Nb<sub>2</sub>VMn<sub>3</sub> (space group P4/mmm, #123) by r2SCAN+rVV10 -> density of states within about 0.2 eV of the Fermi level 0.295 states/eV per atom
ordered Hg<sub>0.5</sub>Zn<sub>0.5</sub>Te (space group Cm, #8) by GGA-PBEsol -> formation energy -0.3 eV per atom
anatase-type SnO<sub>2</sub> by r2SCAN+D3(BJ)-ATM -> formation energy -1.8 eV per atom; vs measured: SnO2 (P42/mnm): formation enthalpy = -138.1 kcal/mol (291 K)
BaSr2NiO4 (space group C2/c), at 2.5 GPa by MACE-MPA-0+D3(BJ) (machine-learned potential) -> lowest optical phonon at the zone centre (negative if imaginary) 60.11 cm⁻¹
ordered ZnSe<sub>0.2</sub>Te<sub>0.8</sub> (space group Imm2, #44) by PBEsol+D3(BJ) -> volume 27 Å³ per atom
TiRhPt (space group Imm2) by HSE06 hybrid DFT -> lowest optical phonon at the zone centre (negative if imaginary) 83.74 cm⁻¹
FePSe (space group Pmn21) by r2SCAN meta-GGA -> density 6.169 g/cm³, mean distance to the nearest neighbour 2.275 Å, lattice constant a 3.238 Å, lattice constant b 4.839 Å, lattice constant c 5.696 Å, mean distance from the Fe site to its 6 nearest neighbours 2.321 Å; vs measured: FePSe (arsenopyrite type, P21/c): density = 6.2 g/cm³ (298 K, X-ray density)
RuIr<sub>7</sub> (space group Fm-3m, #225) by PBEsol+SOC -> density of states within about 0.2 eV of the Fermi level 0.887 states/eV per atom
Ni<sub>2</sub>Zn<sub>2</sub>Ge (space group P-3m1, #164) by r2SCAN meta-GGA -> formation energy -0.2 eV per atom
Bi<sub>4</sub>O<sub>4</sub>TeS (space group Cmmm, #65) by DFT-LDA -> formation energy -1.2 eV per atom
ScBi<sub>2</sub>AsSe<sub>4</sub>Te<sub>2</sub> (space group Cm, #8) by PET-OMAD-S+D3(BJ) (machine-learned potential) -> volume 26 Å³ per atom
ZnTe (space group R3m, #160) by optB88-vdW -> calculated smallest direct gap 1.145 eV; vs measured: ZnTe (cubic, F-43m): band gap = 2.2 eV (298 K)
RuB (space group I4<sub>1</sub>md, #109) by GGA-PBEsol -> phonon-limited resistivity at 300 K 25 μΩ cm
AgAuPbO2 (space group C2/c) by BEEF-vdW -> formation energy -0.6 eV per atom
ordered SnCdSe<sub>1.5</sub>Te<sub>0.5</sub> (space group Pm, #6) by HSE06 hybrid DFT -> formation energy -0.4 eV per atom
MgAlGaSnAs<sub>4</sub> (space group I-4, #82) by GGA-PBEsol -> electron effective mass 0.06 electron masses
RaSnCl<sub>6</sub> (space group R-3, #148) by GGA-PBEsol -> mean electronic relative permittivity 3.760, long-wavelength refractive index (mean over directions) 1.939, birefringence (extraordinary less ordinary index) 0.099
Co<sub>2</sub>C (space group Pnnm, #58), +2.4% axial strain in the [100] direction by OFR2 -> volume 9 Å³ per atom; vs measured: unstrained Co2C (Pnnm): volume = 9.38 Å³/atom (diffraction)
BeCd4S5 (space group I-4) by GGA-PBEsol -> lowest optical phonon at the zone centre (negative if imaginary) 62.30 cm⁻¹, mean electronic relative permittivity 6.212, long-wavelength refractive index (mean over directions) 2.492, birefringence (extraordinary less ordinary index) 0.008
TaNb2Si3C6 (space group P3m1), on the lattice of TaTi2Si3C6 by r2SCAN meta-GGA -> density of states within about 0.4 eV of the Fermi level 0.278 states/eV per atom
LaPd<sub>2</sub>Au<sub>4</sub> (space group I4/mmm, #139) by HSE06 hybrid DFT (remark: doubtful: it includes the strain energy of another functional's geometry) -> formation energy -0.6 eV per atom
ordered Sn<sub>0.5</sub>Ge<sub>0.5</sub>Se<sub>2</sub> (space group Cmmm, #65) by HSEsol -> volume 25 Å³ per atom
Mn3CoNi2 (space group P4/mmm) by HSE06 hybrid DFT -> volume 13 Å³ per atom
Pd<sub>4</sub>PtAg<sub>4</sub> (space group I4/mmm, #139), [001] axis strained by +2%, remaining dimensions unchanged by EAM (force field) -> lowest optical phonon at the zone centre (negative if imaginary) 82.51 cm⁻¹
SrZnO<sub>2</sub> (space group Pnma, #62), 12 GPa by PET-MAD-S 1.6+D3(BJ) (machine-learned potential) -> volume 12 Å³ per atom; vs measured: SrZnO2 (Pnma) at ambient pressure: volume = 13.90 Å³/atom (diffraction)
MgMoN<sub>2</sub> (space group P6<sub>3</sub>/mmc, #194) by HSE06 hybrid DFT -> calculated smallest direct gap 2.401 eV
ordered Ge<sub>0.5</sub>Si<sub>2</sub>Sn<sub>0.5</sub>C<sub>2</sub> (space group I-4, #82), [001] axis strained by +1.5%, remaining dimensions unchanged by vdW-DF2 -> energy relative to the unstrained cell 2.344 meV/atom, uniaxial stress, positive in tension 3.642 GPa
ordered Hg<sub>0.2</sub>Cd<sub>0.8</sub>Se<sub>0.4</sub>Te<sub>0.6</sub> (space group R3m, #160) by DFT-LDA (remark: doubtful: it includes the strain energy of another functional's geometry) -> formation energy -0.3 eV per atom
RbAgS (space group P6<sub>3</sub>/mmc, #194) by HSE06 hybrid DFT -> calculated smallest direct gap 1.331 eV
WC-type TaC (space group P-6m2, #187) by HSE06 hybrid DFT -> lowest optical phonon at the zone centre (negative if imaginary) 504.6 cm⁻¹
ordered In<sub>0.5</sub>Ga<sub>0.5</sub>P (space group Cmmm, #65) by PET-OMat-S (machine-learned potential) -> volume 25 Å³ per atom
15R-SiC (space group R3m), +0.8% uniaxial strain along [11-20] by HSE06 hybrid DFT -> mean transverse strain -0.118 %